Computed values

formula  symmetry  system  method  mean atomic volume [Å^3/atom]  measured
double perovskite Ba₂LuTaO₆  -  -  rSCAN  14.8  -
lanthanum titanium oxide La₂Ti₂O₇  C2/m  -  AM05  16.4  La2Ti2O7 (P21): volume = 12.65 Å³/atom (diffraction)
AsCrF₆  R-3  -  r2SCAN+rVV10  12.4  -
ZnAl2O4 spinel  Fd-3m  -2.25% uniaxial strain along [111]  r2SCAN+D3(BJ)  9.2  unstrained ZnAl2O4 (Fd-3m): volume = 9.44 Å³/atom (diffraction)